Relaxed structures from a DFT study of interstitial P in MoO3 (Pnma)

They can include metastable forms and reference structures, such as a clean host or a free molecule. Learned potentials proposed many of the starting structures, and made any amorphous part.

A periodic cell (Mo64O192P, charge -3), relaxed in r2SCAN+rVV10 with forces of up to 0.15 eV/Å left:
257
Lattice="0 0 -15.6142 13.7642 0 -7.8071 0 -14.7136 -7.8071" pbc="T T T"
Mo 12.315 -11.955 -27.558
O 10.652 -11.954 -27.386
O 12.859 -13.797 -27.321
O 8.105 -13.744 -27.34
O 12.861 -10.111 -27.32
Mo 8.361 -13.901 -25.609
Mo 8.352 -10.012 -25.622
O 10.014 -13.853 -25.465
O 10.006 -10.066 -25.46
O 5.969 -13.79 -25.377
O 12.522 -11.954 -25.404
O 12.522 -8.271 -25.415
O 7.743 -11.956 -25.18
Mo 12.311 -11.956 -23.653
Mo 12.306 -8.271 -23.668
Mo 12.315 -4.591 -23.683
O 10.644 -11.957 -23.502
O 10.645 -8.283 -23.515
O 8.123 -6.391 -23.473
O 10.658 -4.563 -23.529
O 12.853 -13.798 -23.42
O 8.125 -13.422 -23.445
O 5.996 -11.958 -23.411
P 7.552 -11.957 -23.426
O 8.124 -10.494 -23.442
O 12.854 -10.111 -23.42
O 12.851 -6.43 -23.417
O 12.868 -2.757 -23.416
O 3.107 -13.796 -23.301
Mo 1.447 -13.795 -23.132
O 7.767 -11.961 -21.697
Mo 8.369 -6.371 -21.693
Mo 8.337 -2.722 -21.726
O 10.028 -6.385 -21.578
O 9.995 -2.731 -21.569
O 10.022 -13.857 -21.486
O 3.751 -11.957 -21.456
O 12.519 -11.954 -21.508
O 10.028 -10.049 -21.491
O 7.844 -8.264 -21.527
O 12.525 -8.268 -21.514
O 5.962 -6.435 -21.478
O 7.782 -4.557 -21.489
O 12.534 -4.593 -21.522
O 12.529 -0.921 -21.512
O 1.239 -13.794 -21.388
O 5.981 -13.785 -21.432
O 1.24 -10.117 -21.388
O 5.984 -10.127 -21.433
O 3.754 -8.278 -21.351
Mo 8.377 -13.899 -21.27
Mo 8.383 -10.012 -21.285
Mo 5.39 -11.955 -21.222
Mo 5.412 -8.257 -21.212
Mo 12.308 -11.955 -19.754
Mo 12.316 -8.272 -19.765
Mo 12.317 -4.598 -19.779
Mo 12.315 -0.925 -19.766
O 10.643 -11.954 -19.612
O 10.656 -8.272 -19.607
O 8.131 -6.423 -19.619
O 10.659 -4.593 -19.623
O 10.653 -0.923 -19.61
O 12.855 -13.796 -19.519
O 8.129 -13.733 -19.529
O 0.895 -11.955 -19.485
O 5.58 -11.954 -19.461
O 8.13 -10.171 -19.53
O 12.856 -10.112 -19.519
O 0.912 -8.276 -19.484
O 5.645 -8.264 -19.479
O 12.865 -6.433 -19.514
O 12.866 -2.761 -19.511
O 8.135 -2.74 -19.522
O 3.103 -13.775 -19.4
O 3.104 -10.136 -19.401
O 3.112 -6.437 -19.377
O 5.658 -4.605 -19.431
Mo 1.442 -13.793 -19.227
Mo 1.443 -10.115 -19.227
Mo 1.453 -6.435 -19.213
Mo 8.345 -6.481 -17.832
Mo 8.362 -2.83 -17.777
O 10.003 -6.476 -17.687
O 10.017 -13.769 -17.606
O 12.514 -11.953 -17.606
O 10.023 -10.128 -17.614
O 7.796 -8.28 -17.629
O 12.532 -8.272 -17.611
O 5.976 -6.435 -17.563
O 7.785 -4.62 -17.581
O 12.534 -4.601 -17.618
O 10.022 -2.818 -17.644
O 12.518 -0.925 -17.607
O 1.234 -13.795 -17.484
O 5.94 -13.819 -17.521
Mo 8.363 -13.772 -17.495
O 3.72 -11.955 -17.468
O 7.731 -11.958 -17.546
O 1.236 -10.116 -17.484
O 5.944 -10.089 -17.52
Mo 8.368 -10.133 -17.531
O 1.239 -6.438 -17.473
O 1.236 -2.76 -17.473
O 5.974 -2.76 -17.529
O 7.847 -0.919 -17.483
Mo 5.376 -11.954 -17.443
O 3.766 -8.281 -17.444
O 3.786 -4.601 -17.42
O 3.747 -0.922 -17.436
Mo 5.423 -8.281 -17.273
Mo 5.444 -4.611 -17.254
Mo 5.404 -0.929 -17.308
Mo 12.317 -11.955 -15.852
Mo 12.319 -8.277 -15.864
Mo 12.315 -4.607 -15.875
Mo 12.304 -0.927 -15.859
O 10.656 -11.952 -15.684
O 10.66 -8.29 -15.705
O 8.136 -6.464 -15.677
O 10.657 -4.634 -15.72
O 10.642 -0.915 -15.704
O 8.15 -13.816 -15.632
O 12.867 -13.794 -15.612
O 0.897 -11.955 -15.578
O 5.602 -11.954 -15.586
O 8.147 -10.092 -15.646
O 12.867 -10.114 -15.612
O 0.899 -8.273 -15.58
O 12.869 -6.439 -15.608
O 0.915 -4.599 -15.58
O 8.123 -2.818 -15.643
O 12.849 -2.765 -15.61
O 0.912 -0.922 -15.581
O 5.652 -0.901 -15.558
O 3.094 -13.805 -15.493
O 3.096 -10.106 -15.492
O 5.634 -8.243 -15.524
O 3.107 -6.445 -15.467
O 5.66 -4.619 -15.524
O 3.112 -2.761 -15.472
Mo 1.435 -13.797 -15.322
Mo 1.437 -10.111 -15.322
Mo 1.448 -6.437 -15.309
Mo 1.452 -2.76 -15.31
Mo 8.334 -6.476 -13.92
Mo 8.371 -2.829 -13.874
Mo 8.355 -13.781 -13.79
Mo 8.349 -10.13 -13.821
O 9.992 -6.47 -13.753
O 10.031 -2.813 -13.762
O 10.01 -13.781 -13.709
Mo 5.361 -11.955 -13.735
O 7.759 -11.952 -13.712
O 12.517 -11.953 -13.695
O 10.004 -10.135 -13.717
O 12.528 -8.273 -13.705
O 12.533 -4.602 -13.714
O 5.965 -2.763 -13.666
O 7.841 -0.927 -13.721
O 12.521 -0.925 -13.705
O 1.231 -13.797 -13.577
O 5.943 -13.812 -13.629
O 3.708 -11.957 -13.632
O 1.232 -10.114 -13.577
O 5.941 -10.097 -13.629
O 7.78 -8.286 -13.647
O 1.234 -6.438 -13.568
O 5.974 -6.433 -13.623
O 7.789 -4.642 -13.645
O 1.239 -2.759 -13.571
O 3.76 -8.289 -13.513
O 3.781 -4.609 -13.517
O 3.749 -0.92 -13.544
Mo 5.419 -8.287 -13.373
Mo 5.407 -0.939 -13.407
Mo 5.44 -4.611 -13.35
Mo 12.315 -8.273 -11.959
Mo 12.317 -4.601 -11.971
Mo 12.314 -0.925 -11.955
O 10.655 -8.28 -11.802
O 10.659 -4.605 -11.814
O 8.132 -2.759 -11.801
O 10.653 -0.919 -11.796
O 0.895 -11.955 -11.678
O 5.56 -11.956 -11.72
O 8.104 -10.164 -11.734
O 0.912 -8.275 -11.674
O 8.129 -6.478 -11.698
O 12.866 -6.436 -11.704
O 0.917 -4.597 -11.676
O 12.862 -2.763 -11.707
O 0.91 -0.92 -11.677
O 5.64 -0.933 -11.672
O 3.103 -13.772 -11.579
O 3.104 -10.14 -11.58
O 5.656 -8.262 -11.607
O 3.112 -6.435 -11.563
O 5.655 -4.593 -11.62
O 3.111 -2.756 -11.57
Mo 1.441 -13.792 -11.421
Mo 1.442 -10.116 -11.421
Mo 1.453 -6.435 -11.406
Mo 1.452 -2.759 -11.405
Mo 5.372 -11.956 -9.958
Mo 8.369 -6.362 -9.954
Mo 8.352 -2.71 -10.006
O 10.01 -2.72 -9.873
O 5.967 -10.123 -9.764
O 10.03 -6.379 -9.834
O 7.795 -4.571 -9.784
O 12.536 -4.593 -9.811
O 5.977 -2.759 -9.754
O 7.795 -0.903 -9.819
O 12.531 -0.921 -9.804
O 1.232 -13.793 -9.677
O 1.233 -10.118 -9.677
O 7.845 -8.291 -9.663
O 1.237 -6.436 -9.666
O 5.973 -6.435 -9.72
O 1.238 -2.759 -9.666
O 3.748 -11.957 -9.632
O 3.75 -8.274 -9.626
O 3.784 -4.588 -9.614
O 3.762 -0.915 -9.636
Mo 5.406 -8.266 -9.498
Mo 5.442 -4.582 -9.45
Mo 5.42 -0.915 -9.469
Mo 12.319 -0.919 -8.056
O 8.137 -2.724 -7.881
O 10.66 -0.903 -7.897
O 0.907 -11.955 -7.773
O 0.914 -8.274 -7.773
O 0.914 -4.597 -7.772
O 0.896 -0.923 -7.773
O 3.109 -10.115 -7.686
O 5.653 -8.3 -7.749
O 3.113 -6.433 -7.666
O 5.658 -4.579 -7.72
O 3.105 -2.748 -7.659
O 5.633 -0.95 -7.718
Mo 1.448 -10.113 -7.518
Mo 1.453 -6.434 -7.504
Mo 1.447 -2.757 -7.501
O 1.24 -6.438 -5.763
O 1.232 -2.758 -5.761
O 5.974 -2.761 -5.819
O 7.786 -0.91 -5.847
O 3.783 -4.583 -5.714
O 3.761 -0.905 -5.707
Mo 5.42 -0.908 -5.569
Mo 5.442 -4.584 -5.546
O 0.916 -4.599 -3.87
O 0.91 -0.921 -3.868
O 3.11 -2.759 -3.757
O 5.659 -0.936 -3.802
Mo 1.451 -2.759 -3.6

A periodic cell (Mo64O192P, charge -1), relaxed in r2SCAN+rVV10 with forces of up to 0.14 eV/Å left:
257
Lattice="0 0 -15.6142 13.7642 0 -7.8071 0 -14.7136 -7.8071" pbc="T T T"
Mo 12.324 -11.955 -27.604
O 8.111 -13.745 -27.356
O 10.666 -11.955 -27.414
O 12.859 -13.794 -27.311
O 12.859 -10.116 -27.311
Mo 8.362 -13.9 -25.627
Mo 8.357 -10.012 -25.635
O 10.018 -13.848 -25.48
O 10.012 -10.069 -25.475
O 5.98 -13.791 -25.391
O 12.538 -11.955 -25.427
O 12.538 -8.278 -25.433
O 7.75 -11.956 -25.194
Mo 12.323 -11.954 -23.699
Mo 12.315 -8.27 -23.704
Mo 12.321 -4.59 -23.712
O 8.135 -13.42 -23.457
O 10.661 -11.956 -23.524
O 8.135 -10.494 -23.456
O 10.658 -8.281 -23.534
O 8.134 -6.39 -23.484
O 10.668 -4.565 -23.548
O 12.853 -13.794 -23.408
O 6.004 -11.957 -23.424
P 7.56 -11.956 -23.44
O 12.854 -10.115 -23.408
O 12.85 -6.434 -23.411
O 12.865 -2.754 -23.41
O 3.107 -13.799 -23.304
Mo 1.451 -13.796 -23.124
Mo 8.341 -2.722 -21.751
O 7.774 -11.959 -21.708
Mo 8.374 -6.368 -21.716
O 10.035 -6.385 -21.594
O 10.001 -2.731 -21.587
O 10.03 -13.855 -21.5
O 3.76 -11.956 -21.468
O 12.537 -11.954 -21.527
O 10.033 -10.05 -21.503
O 7.851 -8.261 -21.54
O 12.54 -8.276 -21.53
O 5.971 -6.433 -21.487
O 7.792 -4.557 -21.495
O 12.549 -4.593 -21.536
O 12.544 -0.916 -21.531
O 1.234 -13.79 -21.396
O 5.991 -13.784 -21.443
O 1.234 -10.118 -21.396
O 5.993 -10.126 -21.444
O 3.759 -8.276 -21.361
Mo 8.383 -13.898 -21.288
Mo 8.386 -10.01 -21.296
Mo 5.402 -11.954 -21.231
Mo 5.418 -8.256 -21.225
Mo 12.317 -11.954 -19.797
Mo 12.324 -8.27 -19.8
Mo 12.323 -4.596 -19.808
Mo 12.323 -0.923 -19.803
O 10.657 -11.953 -19.632
O 10.668 -8.269 -19.625
O 8.138 -6.425 -19.63
O 10.669 -4.591 -19.642
O 10.667 -0.924 -19.63
O 12.854 -13.793 -19.506
O 8.14 -13.738 -19.543
O 0.905 -11.955 -19.517
O 5.587 -11.954 -19.472
O 8.141 -10.167 -19.544
O 12.854 -10.115 -19.507
O 0.919 -8.278 -19.515
O 5.652 -8.264 -19.49
O 12.862 -6.435 -19.508
O 12.864 -2.756 -19.506
O 8.142 -2.741 -19.541
O 3.104 -13.777 -19.405
O 3.105 -10.133 -19.405
O 3.112 -6.437 -19.382
O 5.663 -4.601 -19.442
Mo 1.448 -13.794 -19.22
Mo 1.449 -10.115 -19.22
Mo 1.458 -6.436 -19.211
Mo 8.349 -6.48 -17.853
Mo 8.363 -2.831 -17.8
O 10.009 -6.47 -17.705
O 10.025 -2.814 -17.662
O 10.029 -13.771 -17.62
O 7.746 -11.956 -17.556
O 12.532 -11.954 -17.626
O 10.032 -10.129 -17.626
O 7.808 -8.279 -17.642
O 12.549 -8.278 -17.629
O 5.98 -6.435 -17.577
O 7.792 -4.62 -17.592
O 12.549 -4.601 -17.633
O 12.536 -0.918 -17.625
O 1.231 -13.792 -17.492
O 5.95 -13.818 -17.535
Mo 8.373 -13.77 -17.519
O 3.727 -11.955 -17.478
O 1.232 -10.117 -17.492
O 5.953 -10.09 -17.534
Mo 8.376 -10.135 -17.538
O 3.769 -8.284 -17.455
O 1.233 -6.439 -17.484
O 1.231 -2.757 -17.485
O 5.984 -2.76 -17.543
O 7.853 -0.92 -17.497
Mo 5.385 -11.954 -17.449
O 3.789 -4.6 -17.432
O 3.754 -0.921 -17.449
Mo 5.428 -8.28 -17.29
Mo 5.45 -4.612 -17.265
Mo 5.412 -0.93 -17.319
Mo 12.325 -11.954 -15.895
Mo 12.326 -8.276 -15.899
Mo 12.321 -4.605 -15.904
Mo 12.314 -0.926 -15.896
O 8.156 -13.819 -15.651
O 10.669 -11.953 -15.706
O 8.156 -10.088 -15.657
O 10.67 -8.285 -15.728
O 8.143 -6.465 -15.698
O 10.667 -4.632 -15.74
O 8.133 -2.816 -15.661
O 10.657 -0.917 -15.725
O 12.864 -13.791 -15.602
O 0.907 -11.955 -15.611
O 5.609 -11.954 -15.595
O 12.864 -10.117 -15.602
O 0.908 -8.275 -15.61
O 12.866 -6.441 -15.603
O 0.922 -4.598 -15.608
O 12.848 -2.761 -15.603
O 0.92 -0.919 -15.612
O 5.656 -0.899 -15.568
O 3.098 -13.805 -15.497
O 3.098 -10.105 -15.496
O 5.64 -8.245 -15.54
O 3.108 -6.443 -15.475
O 5.665 -4.618 -15.536
O 3.112 -2.76 -15.479
Mo 1.443 -13.798 -15.315
Mo 1.444 -10.111 -15.315
Mo 1.453 -6.437 -15.307
Mo 1.457 -2.761 -15.309
Mo 8.338 -6.475 -13.945
Mo 8.375 -2.829 -13.9
Mo 8.359 -13.779 -13.815
Mo 8.356 -10.13 -13.83
O 9.998 -6.47 -13.776
O 10.036 -2.812 -13.78
O 10.016 -13.783 -13.729
Mo 5.367 -11.955 -13.74
O 7.769 -11.953 -13.73
O 12.536 -11.955 -13.718
O 10.013 -10.129 -13.733
O 7.791 -8.282 -13.661
O 12.543 -8.279 -13.724
O 7.795 -4.64 -13.663
O 12.548 -4.602 -13.729
O 5.974 -2.763 -13.676
O 7.849 -0.93 -13.734
O 12.538 -0.919 -13.722
O 1.229 -13.794 -13.586
O 5.951 -13.814 -13.64
O 3.714 -11.957 -13.643
O 1.229 -10.116 -13.586
O 5.95 -10.094 -13.639
O 1.23 -6.439 -13.579
O 5.981 -6.433 -13.64
O 1.234 -2.756 -13.581
O 3.756 -0.92 -13.553
O 3.766 -8.289 -13.529
O 3.786 -4.607 -13.529
Mo 5.426 -8.286 -13.388
Mo 5.447 -4.612 -13.362
Mo 5.415 -0.939 -13.419
Mo 12.323 -8.273 -11.995
Mo 12.323 -4.6 -12
Mo 12.323 -0.924 -11.992
O 10.667 -8.276 -11.821
O 10.669 -4.607 -11.833
O 8.139 -2.763 -11.815
O 10.667 -0.924 -11.816
O 0.904 -11.954 -11.711
O 5.562 -11.956 -11.729
O 8.111 -10.163 -11.746
O 0.921 -8.278 -11.705
O 8.138 -6.469 -11.724
O 12.864 -6.439 -11.699
O 0.924 -4.596 -11.706
O 12.86 -2.759 -11.701
O 0.918 -0.917 -11.708
O 5.649 -0.933 -11.683
O 3.104 -13.772 -11.584
O 3.105 -10.138 -11.584
O 5.659 -8.258 -11.624
O 3.112 -6.434 -11.57
O 5.661 -4.597 -11.632
O 3.112 -2.756 -11.575
Mo 1.447 -13.793 -11.414
Mo 1.447 -10.116 -11.414
Mo 1.457 -6.434 -11.405
Mo 1.457 -2.759 -11.403
Mo 5.382 -11.955 -9.966
Mo 8.367 -6.363 -9.984
Mo 8.354 -2.712 -10.032
O 10.029 -6.383 -9.853
O 10.014 -2.726 -9.892
O 5.978 -10.121 -9.778
O 7.799 -4.573 -9.792
O 12.551 -4.593 -9.826
O 5.982 -2.759 -9.767
O 7.808 -0.908 -9.835
O 12.548 -0.916 -9.822
O 1.227 -13.789 -9.685
O 1.228 -10.12 -9.685
O 7.852 -8.286 -9.682
O 1.231 -6.437 -9.677
O 5.984 -6.435 -9.734
O 1.232 -2.756 -9.676
O 3.757 -11.956 -9.637
O 3.754 -8.274 -9.641
O 3.788 -4.589 -9.624
O 3.766 -0.912 -9.648
Mo 5.413 -8.264 -9.511
Mo 5.449 -4.581 -9.46
Mo 5.426 -0.914 -9.485
Mo 12.326 -0.919 -8.092
O 8.145 -2.725 -7.897
O 10.671 -0.909 -7.92
O 0.916 -11.954 -7.807
O 0.921 -8.276 -7.804
O 5.657 -8.3 -7.761
O 0.922 -4.596 -7.801
O 0.906 -0.92 -7.803
O 3.108 -10.111 -7.689
O 3.112 -6.434 -7.672
O 5.664 -4.58 -7.731
O 3.107 -2.748 -7.667
O 5.64 -0.948 -7.735
Mo 1.452 -10.113 -7.51
Mo 1.457 -6.434 -7.501
Mo 1.453 -2.758 -7.5
O 7.795 -0.912 -5.858
O 1.235 -6.438 -5.774
O 1.228 -2.755 -5.772
O 5.981 -2.76 -5.836
O 3.787 -4.583 -5.724
O 3.766 -0.905 -5.723
Mo 5.448 -4.581 -5.558
Mo 5.426 -0.908 -5.583
O 0.924 -4.599 -3.898
O 0.919 -0.917 -3.899
O 3.111 -2.759 -3.765
O 5.66 -0.938 -3.819
Mo 1.456 -2.761 -3.598

A periodic cell (Mo64O192P, charge +1), relaxed in r2SCAN+rVV10:
257
Lattice="0 0 -15.6142 13.7642 0 -7.8071 0 -14.7136 -7.8071" pbc="T T T"
Mo 12.33 -11.955 -27.611
O 8.114 -13.748 -27.354
O 10.67 -11.955 -27.419
O 12.86 -13.794 -27.313
O 12.86 -10.116 -27.313
Mo 8.363 -13.901 -25.631
Mo 8.363 -10.008 -25.629
O 10.014 -13.836 -25.477
O 10.014 -10.075 -25.476
O 5.99 -13.794 -25.392
O 12.539 -11.955 -25.432
O 12.538 -8.278 -25.438
O 7.758 -11.955 -25.19
Mo 12.329 -11.955 -23.707
Mo 12.32 -8.27 -23.713
Mo 12.329 -4.591 -23.723
O 10.672 -4.568 -23.558
O 10.667 -11.954 -23.523
O 8.141 -10.495 -23.45
O 10.661 -8.279 -23.536
O 8.135 -6.379 -23.491
O 12.854 -13.795 -23.41
O 8.142 -13.414 -23.449
O 6.006 -11.955 -23.423
P 7.56 -11.955 -23.439
O 12.854 -10.115 -23.409
O 12.85 -6.435 -23.414
O 12.867 -2.755 -23.414
O 3.112 -13.8 -23.302
Mo 1.455 -13.797 -23.125
Mo 8.374 -6.35 -21.763
O 7.777 -11.955 -21.7
O 7.868 -8.267 -21.566
O 10.03 -6.375 -21.611
O 10 -2.731 -21.602
O 10.029 -13.85 -21.494
O 3.763 -11.957 -21.457
O 12.539 -11.955 -21.529
O 10.026 -10.058 -21.492
O 12.542 -8.277 -21.534
O 5.992 -6.43 -21.491
O 7.826 -4.561 -21.459
O 12.553 -4.595 -21.544
O 12.545 -0.917 -21.537
O 1.236 -13.792 -21.398
O 5.999 -13.786 -21.444
O 1.236 -10.118 -21.398
O 5.998 -10.124 -21.444
O 3.755 -8.269 -21.351
Mo 8.383 -13.907 -21.294
Mo 8.38 -10.004 -21.291
Mo 5.402 -11.956 -21.228
Mo 5.411 -8.255 -21.23
Mo 12.325 -11.955 -19.804
Mo 12.331 -8.27 -19.808
Mo 12.331 -4.596 -19.818
Mo 12.329 -0.923 -19.812
O 10.674 -4.593 -19.651
O 8.143 -13.747 -19.56
O 10.662 -11.954 -19.631
O 8.14 -10.162 -19.558
O 10.671 -8.268 -19.629
O 8.135 -6.449 -19.637
O 8.139 -2.734 -19.565
O 10.67 -0.921 -19.635
O 12.854 -13.794 -19.508
O 0.905 -11.955 -19.521
O 5.6 -11.956 -19.465
O 12.855 -10.116 -19.507
O 0.919 -8.278 -19.518
O 5.667 -8.265 -19.495
O 12.864 -6.436 -19.511
O 12.864 -2.757 -19.51
O 3.107 -13.776 -19.404
O 3.108 -10.136 -19.405
O 3.117 -6.437 -19.378
O 5.673 -4.6 -19.443
Mo 1.45 -13.795 -19.221
Mo 1.45 -10.115 -19.221
Mo 1.461 -6.436 -19.211
Mo 8.35 -6.475 -17.89
Mo 8.365 -2.83 -17.848
O 10.004 -6.458 -17.717
O 10.021 -2.813 -17.684
O 10.031 -13.767 -17.621
O 12.537 -11.955 -17.629
O 10.03 -10.14 -17.621
O 7.822 -8.276 -17.63
O 12.552 -8.279 -17.634
O 5.994 -6.435 -17.582
O 7.823 -4.624 -17.584
O 12.555 -4.602 -17.641
O 12.538 -0.919 -17.631
O 1.233 -13.792 -17.494
O 5.989 -13.807 -17.544
Mo 8.381 -13.778 -17.518
O 3.715 -11.956 -17.466
Mo 5.367 -11.956 -17.45
O 7.85 -11.955 -17.544
O 1.234 -10.117 -17.494
O 5.986 -10.103 -17.541
Mo 8.38 -10.132 -17.514
O 3.781 -8.296 -17.456
O 1.235 -6.44 -17.485
O 1.236 -2.758 -17.487
O 6.004 -2.764 -17.549
O 3.761 -0.925 -17.45
O 7.876 -0.923 -17.482
O 3.791 -4.601 -17.425
Mo 5.437 -8.285 -17.296
Mo 5.448 -4.612 -17.268
Mo 5.415 -0.93 -17.318
Mo 12.335 -11.955 -15.901
Mo 12.333 -8.277 -15.908
Mo 12.329 -4.605 -15.916
Mo 12.32 -0.926 -15.906
O 10.672 -4.631 -15.752
O 8.16 -13.833 -15.652
O 10.676 -11.954 -15.709
O 10.675 -8.288 -15.735
O 8.142 -6.47 -15.711
O 8.136 -2.811 -15.687
O 10.661 -0.918 -15.73
O 12.865 -13.793 -15.604
O 0.907 -11.955 -15.614
O 5.627 -11.957 -15.6
O 8.159 -10.078 -15.649
O 12.866 -10.117 -15.604
O 0.906 -8.275 -15.614
O 12.867 -6.442 -15.606
O 0.923 -4.599 -15.612
O 12.85 -2.762 -15.607
O 0.921 -0.92 -15.616
O 5.661 -0.905 -15.566
O 3.099 -13.808 -15.498
O 3.1 -10.103 -15.497
O 5.656 -8.252 -15.548
O 3.112 -6.448 -15.476
O 5.678 -4.617 -15.539
O 3.117 -2.76 -15.478
Mo 1.444 -13.799 -15.316
Mo 1.444 -10.111 -15.315
Mo 1.456 -6.438 -15.308
Mo 1.46 -2.762 -15.309
Mo 8.346 -6.481 -13.976
Mo 8.375 -2.847 -13.958
Mo 8.366 -13.783 -13.821
Mo 8.366 -10.127 -13.817
O 10.002 -6.47 -13.794
O 10.031 -2.823 -13.809
O 7.871 -0.928 -13.759
O 10.019 -13.778 -13.73
O 3.712 -11.956 -13.655
Mo 5.361 -11.955 -13.741
O 7.831 -11.955 -13.743
O 12.54 -11.955 -13.722
O 10.019 -10.133 -13.73
O 12.545 -8.28 -13.73
O 7.825 -4.636 -13.662
O 12.554 -4.602 -13.737
O 5.994 -2.766 -13.683
O 12.541 -0.92 -13.728
O 1.231 -13.794 -13.588
O 5.978 -13.81 -13.643
O 1.231 -10.116 -13.588
O 5.974 -10.101 -13.641
O 7.811 -8.281 -13.643
O 1.233 -6.44 -13.582
O 5.996 -6.433 -13.649
O 1.238 -2.757 -13.583
O 3.776 -8.297 -13.529
O 3.787 -4.608 -13.524
O 3.756 -0.927 -13.543
Mo 5.432 -8.288 -13.389
Mo 5.444 -4.613 -13.366
Mo 5.413 -0.941 -13.423
Mo 12.329 -8.274 -12.004
Mo 12.331 -4.601 -12.012
Mo 12.33 -0.926 -12.002
O 10.67 -8.277 -11.827
O 8.139 -6.458 -11.758
O 10.674 -4.607 -11.846
O 8.137 -2.747 -11.836
O 10.671 -0.929 -11.824
O 0.903 -11.955 -11.714
O 5.571 -11.956 -11.737
O 8.113 -10.161 -11.739
O 0.921 -8.278 -11.709
O 12.865 -6.44 -11.702
O 0.925 -4.597 -11.709
O 12.863 -2.76 -11.704
O 0.919 -0.918 -11.711
O 5.668 -0.933 -11.687
O 3.108 -13.771 -11.585
O 3.108 -10.14 -11.585
O 5.67 -8.256 -11.627
O 3.117 -6.435 -11.572
O 5.673 -4.598 -11.635
O 3.117 -2.757 -11.572
Mo 1.449 -13.794 -11.414
Mo 1.45 -10.117 -11.414
Mo 1.461 -6.435 -11.406
Mo 1.461 -2.76 -11.404
Mo 8.351 -2.723 -10.088
Mo 5.386 -11.954 -9.97
Mo 8.364 -6.368 -10.04
O 10.021 -6.387 -9.876
O 10.006 -2.741 -9.914
O 5.989 -10.116 -9.778
O 7.821 -4.572 -9.782
O 12.554 -4.595 -9.833
O 5.996 -2.761 -9.774
O 7.826 -0.922 -9.825
O 12.551 -0.918 -9.827
O 1.232 -13.79 -9.687
O 1.233 -10.12 -9.687
O 7.873 -8.272 -9.675
O 1.236 -6.437 -9.68
O 6.003 -6.432 -9.74
O 1.235 -2.756 -9.678
O 3.764 -11.955 -9.642
O 3.759 -8.272 -9.643
O 3.79 -4.59 -9.617
O 3.782 -0.9 -9.647
Mo 5.413 -8.265 -9.512
Mo 5.447 -4.583 -9.462
Mo 5.438 -0.912 -9.49
Mo 12.332 -0.92 -8.101
O 8.141 -2.728 -7.907
O 10.674 -0.911 -7.929
O 0.918 -11.955 -7.81
O 0.922 -8.276 -7.808
O 5.659 -8.293 -7.759
O 0.923 -4.597 -7.805
O 0.906 -0.921 -7.807
O 3.113 -10.111 -7.687
O 3.117 -6.435 -7.671
O 5.678 -4.581 -7.732
O 3.112 -2.746 -7.668
O 5.659 -0.943 -7.741
Mo 1.455 -10.113 -7.51
Mo 1.461 -6.434 -7.502
Mo 1.456 -2.758 -7.501
Mo 8.345 -2.717 -6.175
O 1.239 -6.439 -5.776
O 1.233 -2.755 -5.774
O 5.998 -2.763 -5.845
O 7.815 -0.917 -5.836
O 3.787 -4.585 -5.717
O 3.778 -0.898 -5.722
Mo 5.444 -4.582 -5.559
Mo 5.435 -0.908 -5.583
O 0.925 -4.599 -3.902
O 0.92 -0.918 -3.902
O 3.116 -2.759 -3.765
O 5.673 -0.939 -3.821
Mo 1.46 -2.761 -3.599
